orthorhombic CaYGa₂ [#38]
functional: r²SCAN
V/N: 25 Å³/atom

tetragonal ZrAgAl₂ [#123]
functional: r²SCAN
V/N: 18 Å³/atom

Ru2AuGa3 [P4/mmm]
functional: r²SCAN
V/N: 14 Å³/atom

D022 VNi₃
functional: r²SCAN
V/N: 11 Å³/atom
lab value: volume = 11.31 Å³/atom (diffraction)

orthorhombic LaPd₅Sb₂ [#71]
functional: r²SCAN
V/N: 20 Å³/atom

monoclinic Ta₂Cr₄C₃As₃ [#15]
functional: r²SCAN
V/N: 13 Å³/atom

monoclinic Rb₃Bi₂ScSe₆ [#12]
functional: r2SCAN+rVV10
V/N: 30 Å³/atom

PdCu2Zn2 [Immm]
functional: r²SCAN
V/N: 13 Å³/atom